Computed values

| Compound | Space group | System | Theory | Remark | Result | observed |
|---|---|---|---|---|---|---|
| C$_{3}$Y$_{4}$ | I$\bar{4}$3d | P = 4.5 GPa | PET-OMat-S (machine-learned potential) | - | average volume per atom 16.7 Å^3/atom | - |
| AuBa$_{2}$CoN$_{2}$ | Pmmm | - | MACE-MPA-0 (machine-learned potential) | - | G$_{H}$ 24.14 GPa; Hill Young's modulus E$_{H}$ 63.59 GPa; frequency of the highest optical mode at Γ in the computed cell 674.9 cm^-1; Hill-averaged Poisson ratio 0.317; speed of sound (longitudinal, polycrystalline) 3.468 km/s; polycrystalline shear wave velocity 1.794 km/s | - |
| Ca2LuAgTe4 | P2/m | - | DFT (r2SCAN) | - | K$_{0}$ 47 GPa | - |
| Ba2SrRuO6 | I4/m | - | DFT (PBEsol) | - | computed band gap 0.00 eV | - |
| ordered W$_{0.6}$Mo$_{0.4}$N | Cm | ε$_{biax}$ = -1% in the (001) plane | rSCAN | - | electronic density of states near the Fermi level (within about 0.2 eV) 0.511 states/eV per atom | - |
| Hf4Si2CP | P-3m1 | - | DFT (r2SCAN) | doubtful | c-axis length 13.20 angstrom | - |
| barium hexafluoronickelate(IV) (BaNiF$_{6}$) | R$\bar{3}$m | - | hybrid DFT (HSE06) | - | computed minimum direct energy gap 3.817 eV | - |
| GaGeNaO$_{4}$ | I$\bar{4}$ | - | PBEsol+D3(BJ) | doubtful: it relaxed to a cell whose proportions differ from the given one's by over 8% | K$_{0}$ 46 GPa | - |
| As$_{2}$In$_{3}$N | P3m1 | P = 3 GPa | DFT (r2SCAN) | - | lattice constant a 3.993 angstrom; c-axis length 19.95 angstrom; density ρ 6.129 g/cm³; average nearest-neighbour interatomic distance 2.381 angstrom; shortest center-to-vertex distance in the In coordination polyhedron 2.147 angstrom; longest In bond length in the first coordination shell 2.611 angstrom | - |
| cubic O$_{6}$Pb$_{2}$ScTa | Fm$\bar{3}$m | P = 6 GPa | hybrid DFT (HSE06) | - | computed band gap 3.66 eV | - |
| ordered In$_{0.25}$Ga$_{0.75}$As$_{0.75}$P$_{0.25}$ | R3m | - | GFN1-xTB (tight binding) | - | average volume per atom 23.9 Å^3/atom | - |
| Lu5CSe4 | I4/m | - | SevenNet-0 (machine-learned potential) | - | ΔE$_{f}$ -1.53 eV/atom | - |
| C$_{13}$H$_{11}$Br$_{2}$N$_{2}$Sb | Cm | P = 2 GPa | DFT (PBEsol) | doubtful: two programs disagree under PBEsol | average volume per atom 10.9 Å^3/atom | C13H11Br2N2Sb (Cm) at ambient pressure: volume = 12.23 Å³/atom (120 K, diffraction) |
| K4NiPdS4 | C2/m | -2.4% biaxial strain in the (001) plane | MACE-MPA-0+D3(BJ) (machine-learned potential) | - | average volume per atom 22.2 Å^3/atom | - |
| B$_{2}$CoFe$_{2}$ | P4/mbm | - | DFT (LDA) | doubtful: it relaxed to a cell whose proportions differ from the given one's by over 8% | electronic density of states near the Fermi level (within about 0.2 eV) 0.996 states/eV per atom; spin polarization ratio near the Fermi energy 1.82 %; G$_{H}$ 154.4 GPa; Hill Young's modulus E$_{H}$ 402.3 GPa; elastic stiffness constant C$_{11}$ 474.3 GPa; elastic stiffness constant C$_{12}$ 235.1 GPa | - |
| BiS$_{3}$Sc | P$\bar{1}$ | P$\bar{1}$ atomic arrangement with 75% mixed pairs | DFT (PBEsol) | - | ΔE$_{f}$ -1.12 eV/atom | - |